According to DFT (PBEsol), L10 VIr in P4/mmm, No. 123 (remark: without LO-TO splitting) has a highest Γ-point phonon frequency of 251 1/cm.
At the HSE06@PBE level, Li2TaNbO6 in R-3 (-1.2% uniaxial strain along [0001]) shows a calculated minimum direct band gap of 4.917 eV.
According to DFT (PBE), ordered LiGa0.5Al0.5O2 in C2/m, No. 12 ((001)-plane biaxial strain: +2%) has a volume per atom of 9 Å³ per atom.
At the revPBE level, lanarkite-type Pb2MoO5 shows a directionally averaged hole effective mass (harmonic mean) of 2.149 mₑ.
At the HSE06@PBE level, PbB2GeO6 in R-3, No. 148 ((0001)-plane biaxial strain: -1.5%) shows a calculated band-gap energy of 5.3 eV.
According to PW91, NiCu3 in Pm-3m, No. 221 has a volume per atom of 12 Å³ per atom.
At the DFT-LDA level, rutile SnO2 in P42/mnm (+2% uniaxial strain along [001]) shows a volume per atom of 12 Å³ per atom. When unstrained SnO2 (P42/mnm) is measured, the volume is 11.92 Å³/atom (diffraction).
According to r2SCAN meta-GGA, SnSi2CGe2 in P3m1, No. 156 (-3% [0001] uniaxial strain, lateral dimensions fixed) has an E_strained − E_unstrained of 12.77 meV per atom and a uniaxial stress σ (positive in tension) of -7.009 GPa.
According to r²SCAN+rVV10, ordered W0.5Mo0.5STe in P-6m2, No. 187 (remark: without LO-TO splitting) has a highest Γ-point phonon frequency of 406 1/cm.
At the LDA+U level, marcasite-type FeSe2 ((010)-plane biaxial strain: +1%) shows a calculated minimum direct band gap of 1.436 eV.
At the DFT (PBEsol) level, antifluorite Li2Te (4 GPa) shows a lowest q = 0 optical phonon frequency ν_opt (minus sign if imaginary) of 317.4 1/cm, a one-third of the trace of the high-frequency dielectric tensor of 5.266, a directionally averaged long-wavelength refractive index of 2.295 and a linear birefringence (e-ray index minus o-ray index) of 0.000.
According to DFT (PBE), ScNbNi2 in Pm (+3% uniaxial strain along [001], other dimensions held) has an average DOS within approximately ±0.2 eV of the Fermi level of 0.792 states/eV per atom, an avg. Fermi velocity vF of 1.946 10⁵ m/s, an E_strained − E_unstrained of 7.288 meV per atom and a uniaxial stress σ (positive in tension) of 5.255 GPa.
According to MACE-MPA-0 (machine-learned potential), YTiZr2 in P3m1, No. 156 has a VRH shear modulus G of 26.67 GPa, a modulus of elasticity (Hill average) of 70.82 GPa, a stiffness matrix element C11 of 104.8 GPa, a stiffness matrix element C12 of 60.53 GPa, a stiffness matrix element C13 of 42.52 GPa and a stiffness matrix element C33 of 116.3 GPa.
At the DFT (PBE) level, hollandite-type MnO2 (non-spin-polarized) shows a volume per atom of 11 Å³ per atom. When MnO2 (I4/m) is measured, the volume is 11.43 Å³/atom (diffraction).
At the r²SCANh level, MgMnTe2 in P-4m2, No. 115 (+2.4% [001] uniaxial strain, lateral dimensions fixed) shows a calculated band-gap energy of 3.4 eV.
According to mBJ, ordered Ge0.5Si0.5O2 in Cmmm, No. 65 (lattice fixed to that of SnSiO4) has a calculated band-gap energy of 2.8 eV.
At the r2SCAN meta-GGA level, SnSSe in Cc, No. 9 (uniaxially strained by +0.8% along [010]) shows a calculated minimum direct band gap of 1.964 eV.
At the PET-OMat-S (machine-learned potential) level, MnFeAs in P-62m, No. 189 ((0001)-plane biaxial strain: +2%) shows a volume per atom of 13 Å³ per atom. In experiments on unstrained MnFeAs (P-62m), the volume is 13.38 Å³/atom (diffraction).
According to DFT (PBEsol), ordered Ba0.5Sr0.5HfO3 in P4/mmm, No. 123 (sheared by +1.2% between the [110] and [001] axes) (remark: doubtful) has a directionally averaged hole effective mass (harmonic mean) of 1.215 mₑ.
According to DFT-LDA, Mg5HgTe6 in P3m1 has a heat of formation of -0.7 eV atom⁻¹.
At the HSE06@PBE level, a sheet of Ga2SeS (-0.5% biaxial strain in its plane) shows a calculated minimum direct band gap of 3.571 eV.
According to PBEsol+D3, cubic AlN in F-43m, No. 216 has a calculated band-gap energy of 3.2 eV. In experiments on it, the band gap is 5.34 eV (zinc blende, indirect).
At the PW91 level, Ge3C in Cm, No. 8 (remark: doubtful: it includes the strain energy of another functional's geometry) shows a heat of formation of 0.5 eV atom⁻¹.
At the DFT (PBE) level, GaAlNAs in R3m, No. 160 shows a calculated band-gap energy of 0.0 eV.
At the rev-vdW-DF2 level, B2NAs in P3m1, No. 156 shows a volume per atom of 12 Å³ per atom.
According to SevenNet-l3i5 (machine-learned potential), scheelite-type HfGeO4 (20 GPa) has a volume per atom of 10 Å³ per atom. In experiments on HfGeO4 (I41/a) at ambient pressure, the volume is 10.34 Å³/atom (diffraction).
At the revPBE+D3(BJ) level, CuPt-ordered In0.5Ga0.5P (uniaxially strained by +1.5% along [0001]) shows a directionally averaged hole effective mass (harmonic mean) of 0.188 mₑ, an E_strained − E_unstrained of 2.053 meV per atom and a uniaxial stress σ (positive in tension) of 1.920 GPa.
At the DFT (PBE) level, Pd2CuAg in C2/m shows a B0 of 140 GPa.
According to DFT (PBE), Y3Sc4InN8 in Pm, No. 6 (6 GPa) has an a-axis lattice constant of 5.715 angstrom, a lattice parameter b of 3.290 angstrom, a lattice constant c of 10.84 angstrom, a volumetric mass density of 5.569 g/cm^3, an average nearest-neighbour interatomic distance of 2.270 angstrom and a smallest first-neighbour distance of scandium of 2.206 angstrom.
According to DFT (PBE), WSi2 in Fm-3m, No. 225 has a volume per atom of 17 Å³ per atom. Measurements on WSi2 (I4/mmm) find a volume of 13.48 Å³/atom (diffraction).
At the PBE+U level, Ba5EuAu20Zn2 in Pmm2, No. 25 shows a magnetization M of 0.3 Bohr magnetons per atom.
According to MACE-MPA-0 (machine-learned potential), InGa4N4Sb in R3m, No. 160 (remark: without LO-TO splitting) has a highest Γ-point phonon frequency of 625 1/cm.